First-principles data

ordered Ge0.125Si0.875 [C2/m], neutral vacancy on the Si sublattice (site 2 of 5), Si-rich case, periodic cell with 32 atoms; GGA-PBE; defect formation energy: 3.38 eV
3R-CaSi2, neutral vacancy on the Si sublattice, Si-rich case, periodic cell with 48 atoms; GGA-PBEsol; defect formation energy: 2.55 eV
bcc Li, substitutional Ag, site fraction 1/54; r²SCAN; substitution energy: -0.37 eV
ordered Sn0.125Ge0.625Si0.25 [P3m1], Bi on the Sn site, site fraction 1/4; GGA-PBE (remark: doubtful); density of states within about 0.4 eV of the Fermi level: 0.130 states/eV per atom
Ge3Si2C [Cm], neutral vacancy on the C sublattice (next to 1 Ge and 3 Si), pure-element reservoirs, 36-atom supercell; LAK (remark: doubtful: it includes the strain energy of another functional's geometry); defect formation energy: -0.29 eV
CsCl-type KCl, (110) face, 8.1-Å-thick slab; PBE+D4; computed smallest direct gap: 4.132 eV; vs measured: bulk KCl (rock salt, Fm-3m): band gap 8.7 eV (mostly low-temperature values)
Sb2SSeI2 [Pmn21], neutral S self-interstitial, pure-element reservoirs, 24-atom supercell; PET-MAD-S 1.6 (machine-learned potential) (remark: doubtful: it includes the strain energy of another functional's geometry); defect formation energy: 1.51 eV
TaMoS2Se2 [P-6m2], neutral antisite Se on the Mo sublattice, calculated in a cell of 24 atoms; r2SCAN+D3(BJ)-ATM; density of states within about 0.4 eV of the Fermi level: 0.481 states/eV per atom
AlSb [P3m1], Ge on the Al site, site fraction 1/18; LDA (remark: doubtful: it includes the strain energy of another functional's geometry); substitution energy: 1.21 eV
YLuTaNbO8 [P2]; r²SCAN; mean electron mass: 3.86 m_e
ScGaTa2O8 [Cm]; revPBE (remark: doubtful: the cell and its end members may not have kept one structure); energy of mixing from ScTaO4 and GaTaO4 in the Cmc21 structure: -13.72 meV/atom
L12 MnPt3 [Pm-3m], (111) surface, 15.6 Å film; MACE-MPA-0 (machine-learned potential); surface energy: 1.69 J/m2
ordered Sn0.875Si0.125 [P-43m], Sb on the Si site, site fraction 1/4; GGA-PBEsol; lattice constant a: 6.439 Å; mean distance from the doped site to its 4 nearest neighbours: 2.896 Å; change in volume per atom: 2.305 %
ordered Sn0.5Ge0.5O2 [I-4m2]; r²SCAN; computed smallest direct gap: 2.633 eV
ordered W0.4Mo0.6 [C2/m], (100) face, 19.4-Å-thick slab; PET-OMAD-S (machine-learned potential); surface energy: 3.22 J/m2
ilmenite-type MgSnO3 [R-3], neutral antisite Mg on the Sn sublattice, calculated in a cell of 40 atoms; GGA-PBEsol; net spin moment of the cell: 1.999 μB; largest spin moment on one atom: 0.194 μB
Fe8Co4NiPd3 [Pmm2]; GGA-PBEsol; density: 9.392 g/cm³; mean distance to the nearest neighbour: 2.475 Å; lattice constant a: 3.559 Å; lattice constant b: 5.137 Å; lattice constant c: 10.26 Å; mean distance from Ni to its 12 nearest neighbours: 2.559 Å
InBP2, (11-20) surface slab, film thickness ~7 Å, plane indexed on the ordered lattice, Sb replacing the outermost P atoms; r²SCAN; electron affinity: 4.26 eV
Nb6CdIn [Pm-3]; LDA (remark: doubtful: the cell and its end members may not have kept one structure); energy of mixing from Nb3In and Nb3Cd in the Pm-3n structure: 4.526 meV/atom
ZnSiS3 [Cc], (010) face, 16.7-Å-thick slab; GGA-PBE; ionization energy: 5.99 eV
MgScGaO4 [R3m], (11-20) surface, 8.2 Å film; RPBE; computed band gap: 3.22 eV
AgHF2 [R-3m], neutral vacancy on the Ag sublattice, calculated in a cell of 52 atoms; GGA-PBEsol; net spin moment of the cell: 1 μB; largest spin moment on one atom: 0.076 μB
InGaS2 [P-3m1], sheet, 3 layers; r2SCAN+D3(BJ); mean distance to the nearest neighbour: 2.429 Å; height between the outermost atoms: 20.93 Å; mean spacing of the layers: 8.015 Å
AlN [Fm-3m], (110) face, 8.6-Å-thick slab; HSE; computed smallest direct gap: 2.200 eV; vs measured: AlN (F-43m): smallest direct gap 5.93 eV (film, spectroscopic ellipsometry)